Computed values

With r²SCAN+D3(BJ), we obtain for a neutral missing P atom (v_P) (5-fold site) in CuP₂ [P2₁/c, No. 14] (supercell size: 24 atoms) a calculated largest energy gap near the Fermi level of 0.524 eV and a calculated E_gap (HOMO-LUMO) of 0.000 eV. In experiments on undoped CuP2 (P21/c), the band gap is 1.55 eV (optical absorption edge at room temperature). With r²SCAN0, we obtain for GaAlNP [P3m1, No. 156] a calculated largest energy gap near the Fermi level of 0.872 eV and a calculated E_gap (HOMO-LUMO) of 0.872 eV. Calculations on Y substituting for Hf in HfSiO4 [I41/amd] (1 in 6) with BLYP yield a calculated largest energy gap near the Fermi level of 5.248 eV and a calculated E_gap (HOMO-LUMO) of 0.000 eV. As measured, undoped HfSiO4 (amorphous) has a band gap of 6.0 eV. With PBEsol, we obtain for a neutral Si vacancy (next to 4 N) in BaSi6N8O [Imm2] (32-atom cell) a calculated largest energy gap near the Fermi level of 3.404 eV and a calculated E_gap (HOMO-LUMO) of 0.072 eV. Calculations on a neutral O vacancy (site 3 of 8) in Na4SiGeO6 [Cm] (24-atom cell) with HSE06 yield a calculated largest energy gap near the Fermi level of 4.942 eV and a calculated E_gap (HOMO-LUMO) of 4.942 eV. With PBE+D3(BJ), we obtain for a neutral Ga interstitial in Ga4SeS3 [P3m1] (32-atom cell) a calculated largest energy gap near the Fermi level of 1.060 eV and a calculated E_gap (HOMO-LUMO) of 0.000 eV. With r²SCAN+D3(BJ), we obtain for In substituting for Sn in ZrSnS4 [P3m1] (1 in 4) (remark: doubtful: the moment doesn't fit the electron count, so bands are partly filled on this k-mesh) a calculated largest energy gap near the Fermi level of 1.155 eV and a calculated E_gap (HOMO-LUMO) of 0.000 eV. Calculations on ordered Ge₀.₅Si₀.₅O₂ [I4̄, No. 82] (+2.25% biaxial strain in the (001) plane) with HSE06 yield a calculated largest energy gap near the Fermi level of 6.477 eV and a calculated E_gap (HOMO-LUMO) of 6.477 eV. Calculations on LaYTa₂O₈ [P2, No. 3] with HSE06@PBE yield a calculated largest energy gap near the Fermi level of 5.855 eV and a calculated E_gap (HOMO-LUMO) of 5.855 eV. Calculations on Sr substituting for Lu in zircon-type LuPO4 [I41/amd] (1 in 6) with PBEsol (remark: doubtful: the moment doesn't fit the electron count, so bands are partly filled on this k-mesh) yield a calculated largest energy gap near the Fermi level of 5.760 eV and a calculated E_gap (HOMO-LUMO) of 0.000 eV. Experiment gives undoped LuPO4 (I41/amd) a band gap of 8.3 eV. Calculations on substitutional Br on the S site (Br_S) in ordered ZnS₀.₅Se₀.₅ [Pmn2₁, No. 31] (1 out of 8) with PBE yield a calculated largest energy gap near the Fermi level of 1.508 eV and a calculated E_gap (HOMO-LUMO) of 0.000 eV. Calculations on a neutral monovacancy (v_Si) (site 3 of 4) in Si [C2/m, No. 12] (supercell size: 48 atoms) with HSE06 (remark: doubtful: the step to a band edge, which was taken from another method's bands, may not hold here) yield a calculated largest energy gap near the Fermi level of 0.338 eV and a calculated E_gap (HOMO-LUMO) of 0.000 eV. Experiment gives undoped Si (cubic, Fd-3m) a band gap of 1.11 eV.